Fe<sub>2</sub>SbO<sub>6</sub> (#12) by r2SCAN → maximum local moment m<sub>max</sub> 3.50 μB, saturation magnetization 0.00 T, magnitude of the spin polarization at the Fermi level 0.0 %, E(lowest non-FM order) − E(FM) -55 meV per magnetic atom
CeCrH<sub>8</sub> (#38) by the learned potential PET-OMATPES, at its own relaxed structure and not DFT's → MLIP-relaxed volume 7.65 Å³ per atom, MLIP formation energy (MLIP-relaxed structures) -0.221 eV/atom, energy relative to competing phases from a machine-learning potential at its own optimized geometries 61 meV/atom
Tl<sub>2</sub>Cu<sub>2</sub>ZrTe<sub>4</sub> (#132) by r2SCAN → ΔE<sub>f</sub> -0.51 eV/atom
Pd3In (Pm-3m) by PBE → ΔE<sub>f</sub> -0.43 eV/atom [lab value: Pd3In (I4/mmm): formation enthalpy = -212.6 kJ/mol (powder, 320 K, liquid-tin solution calorimetry)]
Tc2FeB2 (P4/mbm) by r2SCAN → net magnetic moment μ 0.00 Bohr magnetons per atom
Na<sub>2</sub>LiPd<sub>3</sub> (#194) by r2SCAN → shear elastic modulus 30 GPa, elastic modulus 79 GPa
Ca<sub>2</sub>BiF<sub>7</sub> (#139) by HSE06 → net magnetic moment μ 0.00 Bohr magnetons per atom
GdRhC<sub>6</sub> (#166) by r2SCAN → theoretical density 5.91 g/cm^3, signed distance to the hull of all other phases (positive above) 27 meV/atom, cohesive energy of the solid 7.07 eV/atom, density of states at the Fermi level 0.20 per eV per atom
MnFeCo<sub>2</sub> (#216) by r2SCAN → ΔE<sub>f</sub> -0.02 eV/atom
huntite-type YSc<sub>3</sub>(BO<sub>3</sub>)<sub>4</sub> by r2SCAN → net magnetic moment μ 0.00 Bohr magnetons per atom
Sr<sub>2</sub>CaBr<sub>6</sub> (#148) by HSE06 → computed smallest direct band-gap energy E<sub>g</sub>,dir 5.59 eV
Ba2Ca3AuSb3 (P63cm) by r2SCAN → net magnetic moment μ 0.00 Bohr magnetons per atom